Simulation summary

We ran PBE on α-GeTe (-2.4% biaxial strain in the (0001) plane) and found that its strain energy Es is 9.661 meV per atom and its ⟨σ∥⟩ (tension positive) is -2.260 GPa.
We ran MACE-MPA-0 (machine-learned potential) on Na2HCl (R-3m, rhombohedral) and found that its volume is 18.4 Å3/atom.
We ran r²SCAN on ReCoCd2O6 (P2_1/c, monoclinic) and found that its largest local spin magnetic moment μ_spin is 2.660 Bohr magnetons.
When Nb3Al3N8 (Pm, monoclinic) is calculated with PBEsol, the formation energy is -0.96 eV atom⁻¹.
Measurements on ZnO (hexagonal) find a band gap of 3.3 eV (4 K, direct). We ran GLLB-SC on ZnO (P4_2/mnm, tetragonal) and found that its calculated band gap is 2.35 eV.
We ran r²SCAN on RuTiPb2O6 (Pmm2, orthorhombic) (+1.6% biaxial strain in the (001) plane) and found that its largest local spin magnetic moment μ_spin is 1.057 Bohr magnetons.
We ran PBEsol on Ni3PtSiGe3 (Pm, monoclinic) (-0.8% biaxial strain in the (001) plane) and found that its maximum distance from Ni to its first-shell neighbors is 2.893 Å and its out-of-plane strain normal to (001) is 0.915 %.
When TiSi2O6 (C222) (+1.5% biaxial strain in the (001) plane) is calculated with MACE-MPA-0 (machine-learned potential), the volume is 16.1 Å3/atom.
When Hf2ZrTiO8 (P2) (+1.6% uniaxial strain along [001]) is calculated with PBEsol, the volume is 13.4 Å3/atom.
In experiments on NbInO4 (P2/c), the highest zone-centre phonon is 817 cm⁻¹ (powder, Raman spectroscopy). When NbInO4 (Cmmm, orthorhombic) is calculated with PBE (remark: without LO-TO splitting), the maximum zone-center phonon frequency (no LO-TO splitting) is 756 cm^-1.
Experimentally, Ge (Fd-3m) has a volume of 22.64 Å³/atom (298 K, diffraction). We ran r²SCAN on 4H-Ge and found that its volume is 22.9 Å3/atom.
We ran PET-MAD-S 1.6 (machine-learned potential) on Pd2SrAsGe (I4mm, tetragonal) and found that its formation energy is -0.81 eV atom⁻¹.